Pb7 S6 Se2 Sn1 (space group P2/m), under biaxial strain of +3% in the (100) plane, other dimensions fixed by DFT-HSE06 -> calculated smallest valence-to-conduction band gap at the same k-point 0.746 eV, energy relative to the unstrained structure 18.78 meV per atom, half-trace of the in-plane stress tensor (compression negative) 3.485 GPa
Co4 Y1 Zn1 Zr2 (space group R-3m) by DFT (LDA) -> electronic DOS in a window of about ±0.2 eV centered on the Fermi energy 0.819 states/eV per atom, spin polarisation in the vicinity of the Fermi level 14.04 %, maximum local spin moment 0.287 μB
Cu2 Ir1 Ni1 (space group C2/m) by DFT-r2SCAN -> volume per atom 12 A^3/atom
Ni2 V1 (space group I4/mmm) by DFT-PBEsol -> elastic tensor component C44 105.6 GPa
chalcopyrite AgGaSe2, at p = 2 GPa by DFT-r2SCAN -> volume per atom 24 A^3/atom [experimental value: AgGaSe2 (I-42d) at ambient pressure: volume = 24.26 Å³/atom (diffraction)]
Ag7 Al1 (space group Pmmm) by GFN1-xTB (tight binding) (remark: doubtful: it relaxed to a cell whose proportions differ from the given one's by over 8%) -> volume per atom 18 A^3/atom
W2S2SeTe (space group P3m1), -1% biaxial strain in the (0001) plane by PBE0@PBE -> calculated band-gap energy 1.8 eV
Br2 La2 Si1 (space group P-3m1) by HSE06+D3(BJ) -> calculated smallest valence-to-conduction band gap at the same k-point 0.669 eV, hole effective mass (harmonic mean over directions) 0.768 mₑ
Co1 Mn3 Sn2 V2 (space group R3m) by MACE-MPA-0 (machine-learned potential) -> elastic tensor component C44 46.48 GPa, Poisson's ratio (Voigt–Reuss–Hill average) 0.318, polycrystalline longitudinal sound velocity 4.861 km/s, polycrystalline transverse sound velocity 2.511 km/s, θD from the mean sound velocity 348.4 K
K1 O1 Tl1 (space group C2/m), uniaxially strained by -3.6% along [010], zero transverse strain by mBJ -> hole effective mass (harmonic mean over directions) 1.472 mₑ
Co1 Pd2 Pt1 (space group I-4m2) by PET-OMat-S (machine-learned potential) -> shear modulus (VRH average) 66.31 GPa, modulus of elasticity (Hill average) 176.1 GPa, elastic tensor component C11 218.8 GPa, elastic tensor component C12 146.1 GPa, elastic tensor component C13 143.4 GPa, elastic tensor component C33 232.0 GPa
C8H4N2 (space group P2_1/c), at p = 2 GPa by optB88-vdW -> calculated band-gap energy 3.1 eV
Ru1 Sc6 Te2 (space group P-62m), -0.75% [1-100] uniaxial strain by PBEsol+DMFT -> calculated band-gap energy 0.0 eV
Co3 Ni2 Pd1 Pt2 (space group Pmmm), +2.4% [001] uniaxial strain by DFT-PBEsol -> R(589 nm) 71.46 %, RI at 589 nm 2.538, RI at 193 nm 1.208, extinction coefficient at 193 nm 1.689
Hf1 Se4 W1 (space group P-3m1) by r2SCAN+rVV10 -> elastic tensor component C44 16.27 GPa, Poisson's ratio (Voigt–Reuss–Hill average) 0.201
Rb2AgLaCl6 (space group Fm-3m), +1.5% biaxial strain in the (110) plane by PET-MAD-S 1.6 (machine-learned potential) -> energy relative to the unstrained structure 0.727 meV per atom, half-trace of the in-plane stress tensor (compression negative) 0.287 GPa
Cd3 S1 Se3 Zn1 (space group P3m1), uniaxially strained by +1.5% along [1-100], zero transverse strain by DFT-PBEsol -> energy relative to the unstrained structure 1.021 meV per atom, axial stress under uniaxial loading (tensile positive) 1.084 GPa
C2H6Cl2SO (space group P2_1), at p = 6 GPa by r2SCAN+D3(BJ) -> volume per atom 10 A^3/atom
RbLiCrO4 (space group P63) by TPSS -> calculated smallest valence-to-conduction band gap at the same k-point 2.878 eV
H4 In4 K1 Rb3 Sb4 (space group R3m) by mBEEF (remark: doubtful: it includes the strain energy of another functional's geometry) -> formation energy -0.4 eV per atom
Ba1 Nb1 O8 P2 (space group P-3m1) by MS-B86bl -> electronic DOS in a window of about ±0.4 eV centered on the Fermi energy 0.374 states/eV per atom
Hf2 Ni1 Si2 (space group C2/m) by SOGGA11 -> volume per atom 16 A^3/atom
Ca5 Pt2 Sn1 (space group I4/mcm) by SevenNet-l3i5 (machine-learned potential) -> lowest zone-center optical phonon frequency (negative if imaginary) 52.63 cm^-1
CsGaTe2 (space group Ama2) by DFT-PBEsol -> volume per atom 45 A^3/atom [experimental value: CsGaTe2 (C2/c): volume = 38.40 Å³/atom (diffraction)]